| crystal | symmetry | case | functional | result | measured |
|---|---|---|---|---|---|
| BaZrO3 | P63/mmc | - | SevenNet-l3i5 (machine-learned potential) | V/N 16 Å³/atom | BaZrO3 (Pm-3m): volume = 14.73 Å³/atom (diffraction) |
| ordered TaZr0.25Ti0.75Si | C2/m, No. 12 | - | PET-OMat-S (machine-learned potential) | E_f -0.5 eV per atom | - |
| Zr2VAl3 | R-3m, No. 166 | +1.2% strain applied along the [0001] axis | TM | magnetization M 0.1 μ_B/atom | - |
| ZrTiRu | I4mm, No. 107 | - | PET-OMat-S (machine-learned potential) | frequency of the lowest Γ-point optical mode (negative values denote imaginary frequencies) 162.0 cm⁻¹ | - |
| TaTiGe | P-62m, No. 189 | at the lattice parameters of ZrTiGe | HISS | computed band gap 0.0 eV | - |
| MgRh2In | Fm-3m | on the lattice of MgNi2In | DFT-r2SCAN | λ 0.084; electronic mean free path at T = 300 K 41.76 nm | - |
| Sb2Se2Te | R-3m, No. 166 | - | DFT (LDA) | V/N 27 Å³/atom | Sb2Se2Te (R3m): volume = 28.79 Å³/atom (diffraction) |
| Al4P3N | R3m | - | PET-MAD-S 1.6 (machine-learned potential) | V/N 18 Å³/atom | - |